Crystal & Space group & System & Theory & Remark & Result & measured \\
\hline
orthorhombic vanadium telluride VTe & Cmcm, No. 63 & - & WC & - & magnetic moment 0.00 μB/atom & - \\
tetragonal Pd-Au-Ag compound Pd6AuAg & P4/mmm, No. 123 & - & LDA & - & theoretical band gap 0.00 eV & - \\
trigonal Sn2Ti2S3Te5 & P3m1, No. 156 & - & HSE & - & density of states within about 0.4 eV of the Fermi level 0.353 states/eV per atom & - \\
rhombohedral C4Cl3CoO4Sn & R3, No. 146 & - & optB88-vdW+U & - & theoretical smallest direct gap 3.137 eV & - \\
tetragonal Pb2GeO4 & I4/mmm, No. 139 & - & GGA-PBEsol & - & theoretical smallest direct gap 2.327 eV & - \\
tetragonal uranium osmium carbide U2OsC2 & I4/mmm, No. 139 & - & r²SCAN & doubtful & volume 15.0 Å³/atom & - \\
orthorhombic molybdenum iron boride MoFe2B4 & Immm, No. 71 & -1% biaxial strain in the (001) plane & GGA-PBEsol & - & volume 8.0 Å³/atom & unstrained MoFe2B4 (Immm): volume = 8.47 Å³/atom (diffraction) \\
orthorhombic Cs2K4I5Br & Amm2, No. 38 & - & HSE & - & theoretical smallest direct gap 4.782 eV; hole mass (harmonic mean over directions) 1.200 m_e & - \\
orthorhombic Ba-Ca-Zn-Cu compound Ba2Ca2ZnCu & Amm2, No. 38 & - & HSE & doubtful: it includes the strain energy of another functional's geometry & formation energy -0.07 eV/atom & - \\
triclinic C6H12N4O8Si & P-1, No. 2 & - & HSE06+D3(BJ) & - & theoretical smallest direct gap 4.806 eV & - \\
tetragonal niobium silicide Nb3Si2 & P4/mbm, No. 127 & - & MS1 & - & density of states within about 0.2 eV of the Fermi level 0.638 states/eV per atom & - \\
C8H14O4 & P1 & - & HSE06+D3(BJ) & doubtful: the cell may not be fully relaxed & theoretical band gap 6.80 eV & - \\